First-principles data

- Sn$_{3}$BrI$_{5}$ (P3m1): rVV10 density 4.892 g/cm³, mean distance to the nearest neighbour 3.191 Å, lattice constant a 4.509 Å, lattice constant c 20.64 Å, mean distance from the Sn site to its 6 nearest neighbours 3.201 Å
- WZrB$_{4}$ (P$\bar{6}$m2): PET-OMat-S (machine-learned potential) formation energy -0.5 eV per atom
- SiGe (Ama2), +0.8% uniaxial strain along [100]: Tersoff (force field) energy relative to the unstrained cell 0.607 meV/atom, uniaxial stress, positive in tension 1.151 GPa
- CrTi$_{2}$N$_{3}$ (P$\bar{3}$m1), +1.5% uniaxial strain along [0001]: DFT (PBE) density of states within about 0.2 eV of the Fermi level 0.482 states/eV per atom, spin polarisation near the Fermi level 12.26 %, largest spin moment on one atom 2.343 μB, energy relative to the unstrained cell 1.995 meV/atom, uniaxial stress, positive in tension 5.058 GPa
- Ta$_{3}$Si$_{4}$C$_{5}$Ge$_{2}$ (Cm): MACE-MPA-0 (machine-learned potential) lowest optical phonon at the zone centre (negative if imaginary) 50.26 cm⁻¹
- tetragonal Ba122, -1.2% biaxial strain in the (001) plane: DFT (PBEsol) lattice constant a 3.871 Å, lattice constant c 12.62 Å, density 7.004 g/cm³, mean distance to the nearest neighbour 2.505 Å, shortest distance from As to its first shell of neighbours 2.296 Å, longest distance from As to its first shell of neighbours 2.296 Å; vs experiment: unstrained BaFe2As2 (ThCr2Si2 type, I4/mmm): a = 3.962, c = 13.017 Å (298 K)
- Ba2LaNbO6 (C2/m): AM05 volume 16 Å³ per atom; vs experiment: volume 15.61 Å³/atom (300 K, diffraction)
- Ge$_{2}$Ga$_{2}$Te$_{5}$ (P$\bar{3}$m1), +2% biaxial strain in the (0001) plane: DFT-LDA theoretical band gap 0.0 eV